DFT results

## HfNbIr$_{4}$Zn$_{2}$ in P4/mmm
LDA results
remark: doubtful: it includes the strain energy of another functional's geometry
heat of formation: -0.58 eV atom⁻¹

## SrTiN2 in R-3m
HSE results
remark: doubtful: it includes the strain energy of another functional's geometry
heat of formation: -1.18 eV atom⁻¹

## LiTiPtTl in F-43m
PET-OMat-S (machine-learned potential) results
heat of formation: -0.44 eV atom⁻¹

## Hf$_{3}$TaC$_{2}$N$_{2}$ in Cmmm, in the Hf$_{3}$ZrC$_{2}$N$_{2}$ lattice
GGA-PBEsol results
calculated electronic band gap: 0.00 eV

## Zn$_{4}$SnTe$_{5}$ in I4/mmm
r²SCAN results
calculated electronic band gap: 0.00 eV

## Mg$_{3}$Zn$_{2}$Te$_{5}$ in I-4m2
LDA results
calculated electronic band gap: 1.47 eV

## Nb4MoWC2N4 in Cm
r²SCAN results
density of states within about 0.4 eV of the Fermi energy: 0.177 states/eV per atom
ω$_{max}$(Γ) of the simulation cell: 664.1 cm-1
Nb$_{2}$WCN$_{2}$–Nb$_{2}$MoCN$_{2}$ mixing energy (Amm2 endmembers as reference): -0.833 meV/atom

## Ba$_{2}$IrO$_{4}$ in I4/mmm, -0.5% equibiaxial strain in (110)
SG4 results
volume: 14.9 Å³/atom

## CuGaZn in P4/nmm
r2SCAN+SOC results
volume: 15.5 Å³/atom

## KAgZn$_{3}$O$_{4}$ in Cm
HSE results
calculated E$_{g}$^dir: 1.808 eV

## Sr$_{3}$AsClBr$_{2}$ in P4/mmm
r²SCAN results
conduction-band effective mass: 0.41 m0

## KAgSnCl$_{6}$ in P312
r²SCAN results
remark: doubtful
reciprocal of the direction-averaged inverse hole effective mass: 3.401 m0

## Cl in P2$_{1}$/c, at 4.5 gigapascals
r2SCAN+D3(BJ) results
volume: 21.6 Å³/atom
measured: Cl (Cmce) at ambient pressure: volume = 28.86 Å³/atom (113 K, diffraction)

## ZrTi$_{4}$VN$_{6}$ in R3
GGA-PBEsol results
compression modulus: 293 GPa

## Cd$_{5}$S$_{3}$Te$_{2}$ in I-4m2, -0.75% [001] uniaxial strain
LAK results
calculated electronic band gap: 1.16 eV
measured: CdS0.6Te0.4 (alloy): optical gap = 1.54 eV (film, direct allowed transition, Tauc plot)

## SrIrRhO6 in P312
PBEsol+SOC results
remark: doubtful
magnetization M: 0.01 μ_B/atom

## InBSb$_{2}$ in C222
r²SCAN results
density of states within about 0.2 eV of the Fermi energy: 0.449 states/eV per atom
average Fermi velocity: 8.044 10⁵ m/s

## AlB3N4 in P-4m2
LDA (VWN) results
calculated E$_{g}$^dir: 3.379 eV

## SrPtP in P6$_{3}$/mmc
HISS+SOC results
calculated electronic band gap: 0.00 eV

## MgPdAu$_{6}$ in I4/mmm
PET-OMat-S (machine-learned potential) results
compression modulus: 124 GPa

## VB$_{2}$ in R-3m, +0.8% [0001] uniaxial strain
HSE results
calculated electronic band gap: 0.00 eV
measured: unstrained VB2 (phase not stated): band gap = 0 eV (metallic, no gap)

## SbBr$_{3}$ in P-1, at 1 gigapascals
evGW0@r2SCAN results
calculated electronic band gap: 3.20 eV

## PdPtF$_{6}$ in R-3, +1% [0001] uniaxial strain
r²SCAN results
volume: 13.2 Å³/atom
measured: unstrained PdPtF6 (R-3): volume = 13.11 Å³/atom (diffraction)

## ZrTiSe$_{4}$ in P2/m, (100)-plane biaxial strain: +3%, cell clamped out of plane
rVV10 results
strain-induced change in total energy: 16.37 meV/atom
half-trace of the in-plane stress tensor (compression negative): 3.460 GPa

## Y2WN4 in Fddd, on the lattice of La2WN4
GW (G0W0 from HSE06) results
calculated E$_{g}$^dir: 2.409 eV

## Al3NPAs in P3m1
r²SCAN results
unit-cell parameter a: 3.661 angstrom
c-axis lattice parameter: 9.079 angstrom
ρ$_{calc}$: 3.164 g/cm3
mean nearest-neighbor separation: 2.147 angstrom
minimum first-shell coordination distance d$_{min}$ of P: 2.294 angstrom
maximum first-shell P–neighbour separation r$_{max}$: 2.345 angstrom

## HfRuIr$_{6}$ in P4/mmm
GGA-PBEsol results
elastic modulus C$_{33}$: 541.5 GPa
elastic modulus C$_{44}$: 251.5 GPa
Hill-averaged Poisson ratio: 0.247
longitudinal sound speed in the polycrystalline material: 5.427 km s⁻¹
transverse wave speed c$_{T}$ in a polycrystalline solid: 3.146 km s⁻¹
Debye characteristic temperature from elastic data: 425.8 K

## zinc-blende CdSe in F-43m, +3% uniaxial strain along [110], other dimensions held
GGA-PBEsol results
strain-induced change in total energy: 5.950 meV/atom
stress along the uniaxial loading direction (positive for tension): 2.224 GPa

## Ta2NbOs3Rh6 in C2/m
r²SCAN results
ρ$_{calc}$: 15.60 g/cm3
mean nearest-neighbor separation: 2.727 angstrom
unit-cell parameter a: 9.544 angstrom
b-axis length: 5.457 angstrom
c-axis lattice parameter: 6.718 angstrom
cell angle beta (conventional cell): 90.79 degrees

## HfSn$_{2}$O$_{6}$ in P-31m
HSE results
frequency of the lowest Γ-point optical mode (negative values denote imaginary frequencies): 108.0 cm-1

## RbK3Zn2As2H2 in Pm
GW (G0W0 from PBEsol) results
calculated E$_{g}$^dir: 2.651 eV

## Mg4LaAl3 in P4/mmm
PET-MAD-S 1.6 (machine-learned potential) results
compression modulus: 50 GPa